DFT-r2SCAN predicts that MoBa3O6 [R-3] has a ΔH_f of -2.75 eV atom⁻¹. DFT-r2SCAN gives AlCo4Mn2Si [P4/mmm] a net magnetic moment μ of 1.13 Bohr magnetons per atom. a learned potential, on a structure that the potential relaxed and DFT didn't predicts that PtSc4Si4 [C2/m] has a MLIP-relaxed volume (no DFT relaxation) of 17.19 Å3/atom, an E_f (MLIP energy and geometry, not DFT-relaxed) of -0.914 eV atom⁻¹ and a MLIP energy above competing phases (MLIP-relaxed structure, no DFT relaxation) of 41 meV atom⁻¹. DFT-r2SCAN gives Zn2P2S6 [P-1] an exfoliation energy of 4.2 meV/Å². DFT-PBE predicts that Th3Rb4O8 [R-3m] has a net magnetic moment μ of 0.00 Bohr magnetons per atom. r²SCAN+rVV10 with independent particles and HSE06's gap, at long wavelengths gives SnCa5Br6 [C2/m] (gap: HSE06, wavelength: 589, thickness: 500) an index of refraction n(λ → ∞) at the independent-particle level of 2.17 and an independent-particle birefringence Δn in the long-wavelength limit of 0.053. DFT-r2SCAN gives Cr3O5 [C2/c] a volume of 9.5 Å3/atom. DFT-HSE06 gives CuPt-ordered Ga2AsP a theoretical E_gap of 1.86 eV. Experimentally, Ga2AsP (alloy, F-43m) has a band gap of 2.0 eV (300 K). r²SCAN+rVV10 gives TlHgCl3 [Pm-3m] a ΔH_f of -0.94 eV atom⁻¹. DFT-HSE06 predicts that SnSrBa [Pnma] has a theoretical min. direct gap of 0.46 eV. DFT-r2SCAN gives Cs2NaFe3As4 [Ibam] a site magnetic moment (max.) of 3.75 Bohr magnetons and a saturation magnetization of 0.60 T. DFT-r2SCAN gives Zr3LiN4 [R-3m] a ΔH_f of -1.68 eV atom⁻¹. DFT-r2SCAN gives ZrPdCuIn [F-43m] a volume of 17.1 Å3/atom. DFT-r2SCAN predicts that SnIrMgLi [F-43m] has a ρ of 8.78 g/cc, a formation energy with respect to competing phases of -47 meV atom⁻¹, an E_coh per atom of 3.91 eV atom⁻¹ and a N(E_F) of 0.40 per eV per atom. DFT-r2SCAN gives LiSbB2O6 [Pc] a ρ of 3.67 g/cc, a formation energy with respect to competing phases of 60 meV atom⁻¹ and an E_coh per atom of 5.51 eV atom⁻¹. DFT-r2SCAN predicts that VZnAgO4 [Pc] has a modulus of elasticity in shear of 13.3 GPa. DFT-r2SCAN predicts that CoZr2P [P2_1/m] (spin polarisation off) has a ρ of 6.81 g/cc, an E_coh per atom of 5.83 eV atom⁻¹ and a N(E_F) of 0.717 per eV per atom. DFT-r2SCAN predicts that Li2Y3CuSn3 [Amm2] has a ΔH_f of -0.71 eV atom⁻¹. DFT-PBE gives MoHf [Pm-3m] a modulus of elasticity in shear of 34 GPa and an E-modulus of 96 GPa. r²SCAN+U predicts that WMgCa2O6 [P2_1/c] has a ΔH_f of -3.01 eV atom⁻¹. DFT-r2SCAN predicts that BeAl3SiN5 [P1] has a ρ of 3.26 g/cc, a formation energy with respect to competing phases of 26 meV atom⁻¹ and an E_coh per atom of 5.83 eV atom⁻¹. DFT-HSE06 gives CrFe3O6 [C2] a bandgap calculated with the HSE06 hybrid functional of 2.38 eV. DD-r²SCANH predicts that Si3O7H2 [C2] has a bandgap difference (lowest direct − fundamental, DD-r2SCANH) of 0.06 eV. DFT-r2SCAN gives RuLiSi [P4/nmm] a ΔH_f of -0.40 eV atom⁻¹.